Task: estimate the DFT-PBEsol result for Nb substituting for Cd in Ag2CdSiS4 (Pmn21) (1 in 4).
Answer: energy of substitution 1.83 eV

Q: What does DFT (r2SCAN) give for a neutral cadmium vacancy defect (Vac(Cd)) (4-fold site) in Cd2OS (Cmc21, #36) (pure-element reservoirs, 32-atom supercell)?
A: The defect formation enthalpy ΔHf is 4.38 eV.

Q: What does DFT (r2SCAN) give for Y2AgSn (P4/mmm)?
A: The unit-cell edge length a is 5.045 Å and the cell parameter along the c axis is 3.980 Å.

Q: What does sX-LDA give for the (11-20) surface of In2Al2P3As (P3m1) (8.1 Å film)?
A: The conduction band minimum below the vacuum level is 3.77 eV.

Task: estimate the hybrid DFT (HSE06) result for a (101)-oriented AlPd3 surface (I4/mcm, #140) (film 8.9 angstroms in thickness).
Answer: D(E) averaged from about 0.2 eV below to about 0.2 eV above EF 0.238 states/eV per atom

Task: estimate the hybrid DFT (HSE06) result for B2FeOs2Zr (Cmmm, #65) (remark: doubtful: it includes the strain energy of another functional's geometry).
Answer: energy relative to the composition-weighted average of ZrFe3B2 and ZrOs3B2 in their P6/mmm forms -134.9 meV atom⁻¹

Task: estimate the hybrid DFT (HSE06) result for Br3Cs4I9Pb4 (Pm, #6).
Answer: mean atomic volume 45.8 A^3/atom

Q: What does SCAN+rVV10 give for C3OSc8Se3 (R-3m, #166)?
A: The D(E) averaged from about 0.4 eV below to about 0.4 eV above EF is 0.356 states/eV per atom.

Task: estimate the BEEF-vdW result for MnSe4Sn (P-1, #2).
Answer: D(E) averaged from about 0.4 eV below to about 0.4 eV above EF 0.368 states/eV per atom, degree of spin polarisation around EF 11.02 % and maximum local spin moment 3.121 μ_B

Task: estimate the MACE-MPA-0 (machine-learned potential) result for a neutral S-on-Bi antisite in MnBiS2Cl (Pnma) (40-atom cell, from the pure elements) (remark: not the ground state).
Answer: defect formation enthalpy ΔHf 2.06 eV

Task: estimate the MACE-MPA-0 (machine-learned potential) result for a neutral mercury vacancy defect (Vac(Hg)) in HgNa2Se2 (I4/mmm, #139) (pure-element reservoirs, 25-atom supercell).
Answer: defect formation enthalpy ΔHf 1.92 eV

Task: estimate the DFT (r2SCAN) result for neutral magnesium on the calcium site (Mg(Ca)) in CaLaMg2 (Fm-3m, #225) (supercell size: 32 atoms).
Answer: avg. 1NN radial relaxation around the defect (+ outward, − inward) -0.112 Å and maximum displacement of a host atom from its unrelaxed position 0.112 Å

Task: estimate the DFT-PBEsol result for neutral cobalt on the nickel site (Co(Ni)) in L10 CoNi (supercell size: 32 atoms).
Answer: avg. 1NN radial relaxation around the defect (+ outward, − inward) -0.004 Å and maximum displacement of a host atom from its unrelaxed position 0.009 Å

Task: estimate the DFT (r2SCAN) result for neutral gallium on the chromium site (Ga(Cr)) in CCr2Ga (R-3m, #166) (supercell size: 28 atoms) (remark: doubtful).
Answer: D(E) averaged from about 0.4 eV below to about 0.4 eV above EF 0.563 states/eV per atom, degree of spin polarisation around EF 26.31 %, M_tot per cell 12.47 μ_B and maximum local spin moment 2.051 μ_B

Q: What does DFT (r2SCAN) give for a (100)-oriented Cr8N surface (P42/mnm, #136) (film 16.5 angstroms in thickness)?
A: The electron work function is 4.82 eV.

Q: What does WC give for a (10-10)-oriented As2BiY3 surface (P-3m1, #164) (film 10.7 angstroms in thickness) (remark: doubtful: it includes the strain energy of another functional's geometry)?
A: The γ_surf is 1.59 J/m2.

Q: What does hybrid DFT (HSE06) give for a (100)-oriented Br3KSr surface (Cmcm, #63) (film 8.8 angstroms in thickness)?
A: The γ_surf is 0.28 J/m2.

Q: What does DFT (r2SCAN) give for an iron-on-magnesium substitution (Fe(Mg)) in wurtzite MgTe (1-in-24 replacement)?
A: The unit-cell edge length a is 4.567 Å, the cell parameter along the c axis is 7.443 Å, the average distance from the impurity site to the 4 nearest atoms is 2.682 Å and the change in cell volume per atom is -0.597 %.

Q: What does DFT (r2SCAN) give for a neutral bromine vacancy defect (Va(Br)) (next to 3 V) in Br6MnV2 (C2/m, #12) (supercell size: 27 atoms) (remark: not the ground state)?
A: The M_tot per cell is 34 μ_B and the maximum local spin moment is 4.625 μ_B.

Task: estimate the hybrid DFT (HSE06) result for a (100)-oriented Sb2SnSr2 surface (P4/mbm, #127) (film 12.3 angstroms in thickness) (remark: doubtful).
Answer: D(E) averaged from about 0.2 eV below to about 0.2 eV above EF 0.179 states/eV per atom

Q: What does PET-OMat-S (machine-learned potential) give for S substituting for Te (site 1 of 2) in Sc5BiTe4 (C2/m) (1 in 12)?
A: The energy of substitution is -1.79 eV.

Task: estimate the GAM result for a (101)-oriented CaZn5Zr4 surface (P4/mmm, #123) (film 13.2 angstroms in thickness) (remark: doubtful: it includes the strain energy of another functional's geometry).
Answer: γ_surf 1.82 J/m2

Q: What does MACE-MPA-0 (machine-learned potential) give for AlNbTi (P63/mmc, #194)?
A: The elastic constant C44 is 60.95 GPa, the Poisson's ratio (Voigt–Reuss–Hill average) is 0.304, the longitudinal acoustic velocity (polycrystalline average) is 6.887 km s⁻¹, the aggregate shear-wave velocity VS is 3.656 km s⁻¹ and the elastic Debye temperature θD is 474.9 K.

Q: What does r²SCAN-L give for AgSe3Sn2 (Immm, #71) (remark: doubtful: it includes the strain energy of another functional's geometry)?
A: The E_f is -0.34 eV/atom.

Task: estimate the DFT (r2SCAN) result for C3Ta2W (I4/mmm, #139).
Answer: unit-cell edge length a 3.133 Å, cell parameter along the c axis 13.28 Å, calculated density 14.82 g/cc, avg. NN distance rNN 2.194 Å and separation of the closest pair of atoms 2.171 Å

Q: What does DFT-PBEsol give for a lanthanum-on-hafnium substitution (La(Hf)) in GeHf2O8Ti (P2/m, #10) (1-in-4 replacement)?
A: The energy of substitution is 3.26 eV.

Task: estimate the HSEsol result for a (001)-oriented film of AuBaMg2 (approximately 13 Å thick, indexed in the ordered unit cell, with Cd on the outermost Mg sites).
Answer: theoretical energy gap 0.00 eV

Task: estimate the hybrid DFT (HSE06) result for Bi substituting for Nb in fergusonite YNbO4 (C2/c) (1 in 4).
Answer: theoretical largest eigenvalue gap in the neighborhood of the Fermi level 3.540 eV and theoretical HOMO-LUMO energy gap ΔEHL 3.540 eV
Measurements on undoped YNbO4 (C2/c) find a band gap of 4.4 eV (transmittance).

Q: What does PBEsol+DMFT give for a gallium-on-nickel substitution (Ga(Ni)) (site 5 of 5) in Fe2MnNi5Pt2 (P4mm, #99) (Ga doping level: 10%)?
A: The largest lasting magnetic moment of any d shell in the paramagnetic regime is 3.272 μ_B and the highest instantaneous on-site magnetic moment of the d electrons is 3.489 μ_B.

Q: What does r²SCAN+D3(BJ) give for Mo2Se5TeV (Cm, #8)?
A: The D(E) averaged from about 0.2 eV below to about 0.2 eV above EF is 0.129 states/eV per atom, the degree of spin polarisation around EF is -39.72 % and the maximum local spin moment is 0.894 μ_B.

Task: estimate the hybrid DFT (HSE06) result for a neutral phosphorus vacancy defect (Vac(P)) (4-fold site) in Cu2P3Y2 (P-1, #2) (supercell size: 28 atoms).
Answer: D(E) averaged from about 0.4 eV below to about 0.4 eV above EF 0.129 states/eV per atom

Task: estimate the BLYP result for a (100)-oriented AlGa2Hf2 surface (Fdd2, #43) (film 4.7 angstroms in thickness).
Answer: D(E) averaged from about 0.2 eV below to about 0.2 eV above EF 0.784 states/eV per atom